DFT results

Within PET-OMAD-S (machine-learned potential), Ge1 N2 O1 Si1 (Cc) (ε_biax = -1.5% in the (010) plane) is found to have a strain energy Es of 4.562 meV/atom and a mean in-plane stress σ∥ (positive = tensile) of -3.797 GPa.
high-temperature V3O5 (ε_biax = -1% in the (001) plane) was studied in CHGNet 0.3.0 (machine-learned potential), where its average volume per atom equals 10.7 Å3/atom. Measurements on unstrained V3O5 (C2/c) find a volume of 10.17 Å³/atom (diffraction).
Au1 Co1 Cu2 Sn4 (P3m1) was studied in GGA-PBE, where its E_f equals -0.07 eV/atom.
Within DFT-LDA, Ge1 S1 (F-43m) is found to have an average volume per atom of 25.9 Å3/atom. Measurements on Ge1 S1 (Pnma) find a volume of 20.54 Å³/atom (diffraction).
N5 Nb1 Ti4 (I4/m) was studied in PET-OMat-S (machine-learned potential) (remark: without LO-TO splitting), where its highest Γ-point phonon frequency equals 574 cm^-1.
Within GGA-PBEsol, B2 Co1 Ni1 (Pmn21) is found to have an electronic density of states near the Fermi level (within about 0.2 eV) of 0.453 states/eV per atom.
AlIn2GaO6 (R3) was studied in MACE-MPA-0 (machine-learned potential), where its E_f equals -2.11 eV/atom.
ordered Cd0.5Zn0.5S (P3m1) was studied in PBE+D3, where its elastic constant C33 equals 121.1 GPa and its elastic constant C44 equals 19.21 GPa.
Bi1 Fe1 La1 O6 Sc1 (R3) (ε_biax = +1.6% in the (0001) plane) was studied in GGA-PBEsol, where its net magnetization equals 0.50 Bohr magnetons per atom.
Within WC, orthorhombic FeSe2 (ε_biax = -1% in the (010) plane) is found to have a strain energy Es of 3.442 meV/atom and a mean in-plane stress σ∥ (positive = tensile) of -3.432 GPa.
Within PBEsol0, Al1 In1 N4 Sc2 (P4/mmm) is found to have a calculated smallest direct gap of 2.623 eV.
Within PBE+D3(BJ), Mo4S7Se (Pm) (+2.25% uniaxial strain along [010], other dimensions held) is found to have a calculated VBM–CBM gap of 0.75 eV.